First-principles data

LaPdGeP in P4/nmm was studied in MACE-MPA-0 (machine-learned potential), where its cell volume per atom equals 21.1 Å3/atom.

Within SevenNet-0 (machine-learned potential), YRhTe in #216 is found to have a cell volume per atom of 23.4 Å3/atom.

Within PET-OMAD-S (machine-learned potential), Hf₂VMo₂ in #166 (uniaxially strained by +1.2% along [112̄0]) is found to have a cell volume per atom of 16.9 Å3/atom.

TaNb₂N in #12 was studied in r2SCAN+rVV10, where its cell volume per atom equals 14.8 Å3/atom.

Within AM05, ZrGe₅N₈ in #166 is found to have a cell volume per atom of 10.6 Å3/atom.

Within PBEsol, Ag₂Cu₃Zn in #123 is found to have a cell volume per atom of 13.5 Å3/atom.

GaAl₂As₃ in #119 was studied in GFN1-xTB (tight binding), where its cell volume per atom equals 22.4 Å3/atom.

Within mBEEF, CaZn₂S₂Te in #156 is found to have a cell volume per atom of 27.0 Å3/atom.

NaLiTe in #131 was studied in PBEsol, where its cell volume per atom equals 27.6 Å3/atom. As measured, NaLiTe (Pnma) has a volume of 25.07 Å³/atom (diffraction).

hexagonal CdSe (under 2 GPa pressure) was studied in r2SCAN+D4, where its cell volume per atom equals 27.7 Å3/atom. As measured, CdSe (P63mc) at ambient pressure has a volume of 28.05 Å³/atom (diffraction).

Within LDA, Ca₂PdCu in #225 is found to have a cell volume per atom of 19.9 Å3/atom.

Within HSE06, MgSO4 in I-4 is found to have a cell volume per atom of 17.7 Å3/atom. Experimentally, MgSO4 (Pnma) has a volume of 11.30 Å³/atom (4 K, diffraction).

Within HISS+SOC, PtRh₂ in #164 is found to have a cell volume per atom of 14.0 Å3/atom.

Al₂B₃N₅ in #119 was studied in r2SCAN, where its cell volume per atom equals 7.6 Å3/atom.

KCd2InTe4 in I-42m was studied in PBEsol, where its cell volume per atom equals 38.1 Å3/atom.

Cu₂Al₂Te₃Se in #5 was studied in PET-MAD-S 1.6 (machine-learned potential), where its cell volume per atom equals 25.9 Å3/atom.

HfPb2GeO8 in Cmmm was studied in r2SCAN, where its cell volume per atom equals 12.4 Å3/atom.

CaAg₄P₂ in #65 (-1.6% isotropic strain within the (001) plane) was studied in PBEsol, where its cell volume per atom equals 17.4 Å3/atom.

Within TM, Ta₄Nb₂Mo in #65 is found to have a cell volume per atom of 18.0 Å3/atom.

Within r2SCAN, Cs₅AgCl₄ in #139 is found to have a cell volume per atom of 44.9 Å3/atom.

Si4C3Ge in I-42m (+0.5% uniaxial strain along [110]) was studied in PBEsol, where its cell volume per atom equals 12.5 Å3/atom.

Within r2SCAN+rVV10+SOC, PbSnSe₂ in #59 is found to have a cell volume per atom of 27.6 Å3/atom.

Sr₂CaSbBrCl₂ in #123 was studied in PET-OMAD-S (machine-learned potential), where its cell volume per atom equals 33.5 Å3/atom.

Within PET-OMat-S (machine-learned potential), CdSiBi2 in I-42d is found to have a cell volume per atom of 35.2 Å3/atom.